Calculated properties

With r²SCAN, we obtain for Zn11PdSr (#12) a L* (CIELAB colour) of 87, an a* value of 1, a CIE b* of 1 and a chroma (C*ab) of 1.
With r2SCAN+rVV10, we obtain for BaLa5Bi6 (C2/m) a number of 5p electrons per barium atom in filled states of 6.0, a mean energy of the filled barium 5p states measured from the Fermi level of -12.88 eV, a number of 5d electrons per lanthanum atom in filled states of 1.9, a number of 4f electrons per lanthanum atom in filled states of 0.1, a mean energy of the filled lanthanum 4f states measured from the Fermi level of -0.66 eV and a number of 6s electrons per bismuth atom in filled states of 1.7.
With r²SCAN, we obtain for the 99Ru Mössbauer effect in RuMnYP2 (#119) a Ru IS vs. Ru metal of -0.46 mm/s, an eQV_zz(Ru) of 0.28 mm/s, a ruthenium electric field gradient (Vzz) of 3.63 ×10²¹ V/m² and an asymmetry parameter of the electric field gradient at Ru of 0.11.
Calculations on Cu11Sb3 (#38) with r²SCAN yield a mean atomic volume of 14 Å³ per atom. In the lab, it shows a volume of 13.92 Å³/atom (diffraction).
Calculations on Ru2MgLa2Sr4O12 (#129) with r²SCAN yield an enthalpy of formation of -2.7 eV per atom.
With r²SCAN, we obtain for the 193Ir Mössbauer spectrum of CoIrSi (Pnma) an Ir IS vs. Ir metal of 0.07 mm/s.
With r²SCAN, we obtain for BiPd6Li (#123) an unscreened Drude ħω_p of 3.82 eV, a smallest eigenvalue of the unscreened plasma frequency tensor of 3.76 eV, a LSPR quality factor −ε′/ε″ (λ = 633 nm) of 0.30, a total solar absorptance of an opaque surface of 36 %, a light transmittance τv of a 10 nm layer of 19 % and a hyperbolic bandwidth of 0.00 eV.
Calculations on anti-PbCl2-type Rb2Te with r2SCAN+rVV10 shifted to the HSE06 gap yield a calculated absorption onset relative to the band gap of 0.11 eV, a threshold energy for direct absorption of 10 per micrometer of 3.62 eV, a direct absorption coefficient at 589 nm of 0.00 per μm and a photovoltaic efficiency limit of a 0.5 μm film from direct optical transitions of 8.7 %.
Calculations on AgH2As3O9 (#2) with r²SCAN yield a H–O nearest-neighbor distance of 0.98 Å, an As–O nearest-neighbor distance of 1.63 Å and an Ag–O nearest-neighbor distance of 2.34 Å.
Calculations on IrCo5 (#12) with r²SCAN yield a saturation magnetization of 1.75 T and a spin polarization P at the Fermi energy of -62 %.
With r²SCAN, we obtain for Zn3Mn (#139) a largest local spin moment inside an integration sphere of 3.62 μ_B. Measurements on Zn3Mn (α) find an ordered moment of 2.5 μB (for Mn, neutron diffraction).
Calculations on GaAuMg2Sr (#107) with r²SCAN yield a mean atomic volume of 24 Å³ per atom.
Calculations on C10H12F6O6 (#4) with r2SCAN+rVV10 yield a number of 2p electrons per carbon atom in filled states of 2.3, a C 2p-band center vs. VBM (occupied states) of -4.83 eV, a number of 1s electrons per hydrogen atom in filled states of 0.6, a H 1s-band center vs. VBM (occupied states) of -4.28 eV, a number of 2p electrons per oxygen atom in filled states of 4.6 and an O 2p-band center vs. VBM (occupied states) of -3.14 eV.
With r²SCAN, we obtain for TaZrB4 (#191) a DOS at EF of 0.21 per eV per atom.
Calculations on SnPt2U2 (#136) with r²SCAN yield a magnetic moment of 0.0 μ_B/atom.
With r2SCAN+rVV10 shifted to the HSE06 gap, we obtain for Na2Ti(OH)6 (R-3) an index of refraction at 589 nm for light polarized perpendicular to the c-axis of 1.70 and a refractive index at 589 nm for light polarized along c of 1.74.
Calculations on GaCo3Pr3 (#63) with r²SCAN yield an enthalpy of formation of -0.1 eV per atom.
With r2SCAN+U, we obtain for PuScKBr6 (#163) a potassium electric field gradient (Vzz) of -0.28 ×10²¹ V/m², an asymmetry parameter of the electric field gradient at K of 0.01, an unsigned quadrupole coupling constant (QCC) of K of 0.415 MHz, a highest nuclear quadrupole resonance frequency of potassium of 0.207 MHz, a scandium electric field gradient (Vzz) of 1.28 ×10²¹ V/m² and an asymmetry parameter of the electric field gradient at Sc of 0.91.
With r²SCAN, we obtain for In6Ni4Y (#121) a 400–700 nm absorption cross section per volume of a sphere in water in the small-particle limit of 11 μm²/μm³ and a 700–1350 nm absorption cross section per volume of a sphere in water in the small-particle limit of 4.0 μm²/μm³.
Calculations on CuAl2P4O14 (#14) with r²SCAN yield an electron effective mass me* along the a direction of 32 mₑ.
Calculations on RhNi2CaB (#123) with r²SCAN yield a 400–700 nm absorption cross section per volume of a sphere in water in the small-particle limit of 19 μm²/μm³ and a 700–1350 nm absorption cross section per volume of a sphere in water in the small-particle limit of 3.1 μm²/μm³.
Calculations on NpFr4O5 (#79) with r2SCAN+rVV10 shifted to the HSE06 gap yield an index of refraction at 589 nm for light polarized perpendicular to the c-axis of 1.93 and a refractive index at 589 nm for light polarized along c of 1.84.
With r2SCAN+rVV10, we obtain for NpZnRbTe3 (#63) an electron effective mass me* along the a direction of 0.17 mₑ, an electron effective mass along c of 1.1 mₑ and an electron effective mass along the b axis of 2.1 mₑ.
Calculations on Al2In3Hf3 (#189) with r²SCAN yield an average QTAIM atomic volume of Hf of 17.7 Å3, an average QTAIM atomic volume of In of 24.3 Å3 and an average QTAIM atomic volume of Al of 18.8 Å3.